## monoclinic ordered In2.5Ga0.5AlNP3 (Cm, monoclinic), uniaxially strained by +2% along [001]
GFN1-xTB (tight binding) results
cell volume per atom: 22.4 Å³/atom

## orthorhombic Cr3Fe (Cmcm, orthorhombic), -2.4% (001) biaxial strain
GGA-PBEsol results
cell volume per atom: 10.7 Å³/atom

## trigonal Ba3CrO9Ta2 (P-3m1, trigonal), uniaxially strained by -2% along [0001]
MACE-MPA-0 (machine-learned potential) results
cell volume per atom: 13.8 Å³/atom

## tetragonal barium magnesium tungstate (P4/mmm, tetragonal), P4/mmm ordering, 67% unlike pairs
r²SCAN results
cell volume per atom: 13.6 Å³/atom
experiment: Ba2MgWO6 (Fm-3m): volume = 13.35 Å³/atom (diffraction)

## monoclinic MnO4Zr (P2_1/c, monoclinic), P = 6 GPa
PET-OMat-S (machine-learned potential) results
cell volume per atom: 11.0 Å³/atom

## triclinic C7H5NO5 (P-1, triclinic), -1.5% (001) biaxial strain
r²SCAN+D3(BJ)-ATM results
cell volume per atom: 9.6 Å³/atom
experiment: unstrained C7H5NO5 (P-1): volume = 10.21 Å³/atom (298 K, diffraction)

## SrSi6 (P4/mmm)
r²SCAN results
cell volume per atom: 19.5 Å³/atom

## monoclinic BiGe2O3 (C2/m, monoclinic)
rev-vdW-DF2 results
cell volume per atom: 17.3 Å³/atom